With DFT-PBE, we obtain for sinoite (Si₂N₂O) a hole eff. mass (directional harmonic avg.) of 2.323 m_e. With DFT (r2SCAN), we obtain for anti-Ruddlesden-Popper Ba₄Sb₂O (I4/mmm) ([110] axis strained uniaxially by +3%) a calculated smallest valence-to-conduction band gap at the same k-point of 0.967 eV. With PET-OMAD-S (machine-learned potential), we obtain for Zn₂Cd₄S₅Te (P3m1) (at 0.5 gigapascals) (remark: without LO-TO splitting) a highest phonon wavenumber at q = 0 (without LO–TO splitting) of 326 1/cm. With vdW-DF2, we obtain for C15 CaIr2 (Fd-3m) a bulk modulus B of 132 GPa. In the lab, unstrained CaSi2 (P-3m1) shows a volume of 22.25 Å³/atom (diffraction). Calculations on 3R-CaSi₂ (R-3m) ((0001)-plane biaxial strain: -2.4%) with DFT-PBEsol yield a cell volume per atom of 21.0 Å3/atom. With r²SCAN+rVV10, we obtain for AlGa₂N₃ (P-3m1) (at 8 gigapascals) a cell volume per atom of 8.7 Å3/atom. Experiment gives SiO2 (P3121) a volume of 12.62 Å³/atom (diffraction). Calculations on SiO₂ (P3₁21) with rigid-ion Morse (force field) yield a cell volume per atom of 12.7 Å3/atom. Calculations on GaIn₂ (Fmmm) (ordered, space group Fmmm) with DFT (LDA) yield a calculated band gap E_g of 0.00 eV. With DFT (LDA), we obtain for CdSnO₂ (Aem2) a calculated band gap E_g of 0.94 eV. With HSE06@PBE, we obtain for WSnO₅ (I4mm) (at 5 gigapascals) a calculated band gap E_g of 4.04 eV. With DFT-PBE, we obtain for tetragonal HfO₂ a relative energy (fluorite-type polymorph taken as zero) of -36.24 meV per atom. Measurements on Si (phase not stated) find a smallest direct gap of 3.4 eV (4.2 K, at Γ point). With GW (G0W0@PBE), we obtain for 4H-Si a calculated smallest valence-to-conduction band gap at the same k-point of 1.828 eV. Calculations on Ga3PAs2 (Cm) (Cm order) with DFT-PBEsol yield a cell volume per atom of 21.8 Å3/atom. With DFT (r2SCAN), we obtain for PdCoSi₂ (P2₁) a D(E) averaged from about 0.2 eV below to about 0.2 eV above E_F of 0.400 states/eV per atom. With MACE-MPA-0 (machine-learned potential), we obtain for Ti₃SrBa₂O₉ (P3m1) ((001) in-plane biaxial strain of +1.5%, no out-of-plane cell relaxation) (remark: doubtful: the cells may differ in a second way, such as a distortion that only some of them made, so their differences needn't come from the stated change) a strain energy E_s of 4.633 meV per atom and an avg. in-plane stress (+ = tension) of 3.782 GPa. Calculations on Co₅Fe₄Mn (P2/m) with MEAM (force field) (remark: without LO-TO splitting) yield a highest phonon wavenumber at q = 0 (without LO–TO splitting) of 417 1/cm.